Simulation summary

formula, symmetry, system, functional, remark, result, measured
Ag3Au2In, "P1, No. 1", -, r²SCAN, -, formation energy -0.1 eV/atom, -
Mg3CdZn2S6, R3m, "neutral Zn vacancy (site 1 of 2), 48-atom cell, from the pure elements", HSE06, doubtful: it includes the strain energy of another functional's geometry, formation energy 5.0 eV, -
In2Ga4PAs5, "Cm, No. 8", "Al at the In position (next to 2 As and 2 P), 1 out of 6", r²SCAN+SOC, doubtful: it includes the strain energy of another functional's geometry, substitution energy -0.6 eV, -
chalcopyrite zinc silicon diphosphide, -, "Mg at the Si position, 1 out of 10", PBEsol, -, calculated widest gap near the Fermi level 1.238 eV; calculated gap between filled and empty levels 0.000 eV, "ZnSiP2 (chalcopyrite, I-42d): band gap 2.1 eV (earlier experiments on single crystals)"
ordered In0.5Al0.5Se0.25S0.75, "Cm, No. 8", -, LDA, doubtful: it includes the strain energy of another functional's geometry, energy of mixing from InAlS2 and InAlSe2 in the C2/m structure 8.946 meV/atom, -
TiCoGe, "Pnma, No. 62", -, PET-OMat-S (machine-learned potential), -, volume 14 Å³/atom, -
Ta5Rh4Pt (110) surface, "P4/mmm, No. 123", 6.0 Å thick film, HSE06, doubtful: it includes the strain energy of another functional's geometry, surface energy 2.8 J/m2, -
Sr3Sc4O9, "R3, No. 146", "Hg at the Sc position (site 2 of 4), 1 out of 8", PBEsol, -, substitution energy 9.4 eV, -